Calculated properties

[PBEsol] Ni3Ag3Sn2 (space group P4mm), at 4 GPa: volumetric strain = -2.788 %
[PBE] anti-NiAs-type NbN: volume per atom = 10.7 Å3/atom [measured: volume 10.55 Å³/atom (diffraction)]
[PET-OMat-S (machine-learned potential)] MnNiF4 (space group Cmmm): volume per atom = 12.6 Å3/atom
[r2SCAN+D4] Sr3SSe2 (space group P-6m2) (remark: doubtful: it includes the strain energy of another functional's geometry): ΔHf = -2.34 eV per atom
[PBEsol] Sc2CuO4 (space group R3m): volume per atom = 11.8 Å3/atom
[PBE0@PBE] AgLi6BiO6 (space group R-3m): theoretical lowest direct bandgap = 2.685 eV
[HSE06@PBE] Zn2SeTe (space group Cm): theoretical band gap = 1.36 eV [measured: ZnSe0.5Te0.5 (alloy, F-43m): band gap 2.12 eV]
[PBE] CoPtPd2Si4 (space group Pm): ΔHf = -0.58 eV per atom
[PET-OMat-S+D3(BJ) (machine-learned potential)] HfSn3S8 (space group R-3m), -1.5% uniaxial strain along [1-100], other dimensions held: strain-induced change in total energy = 1.301 meV atom⁻¹, uniaxial stress (tension positive) = -1.244 GPa
[SevenNet-0 (machine-learned potential)] Mn (space group Fm-3m): Hill shear modulus = 44.70 GPa, polycrystalline Young's modulus (Hill) = 126.7 GPa, C11 = 277.3 GPa, C12 = 241.3 GPa, C44 = 80.88 GPa, Poisson's ratio (Voigt–Reuss–Hill average) = 0.417 [measured: Mn (I-43m): Young's modulus 197.7 GPa (polycrystal, 298 K), Poisson's ratio 0.24 (polycrystal, derived from measured elastic moduli); Mn (α, I-43m): shear modulus 79.5 GPa]
[PBEsol] BiAlO3 (space group R3m), +1.5% biaxial strain in the (0001) plane: a = 5.436 Å, unit-cell parameter c = 6.676 Å, ρ = 8.281 g/cc, ⟨dNN⟩ = 1.954 Å, minimum first-shell distance around Bi = 2.263 Å, distance from bismuth to the furthest atom in its first coordination sphere = 2.263 Å [measured: unstrained BiAlO3 (perovskite, R3c): density 8.201 g/cm³ (from unit-cell volume)]
[PBE] TlNaTiF6 (space group F-43m), on the lattice of KNaTiF6: static dielectric constant = 8.7